{"compound": "ZrSi5N8", "space_group": "I-4", "method": "vdW-DF3-opt2", "average volume per atom [Å³ per atom]": 10.6}
{"compound": "rutile tungsten dioxide", "method": "SCAN", "average volume per atom [Å³ per atom]": 10.9, "experiment": "WO2 (P21/c): volume = 11.09 Å³/atom (diffraction)"}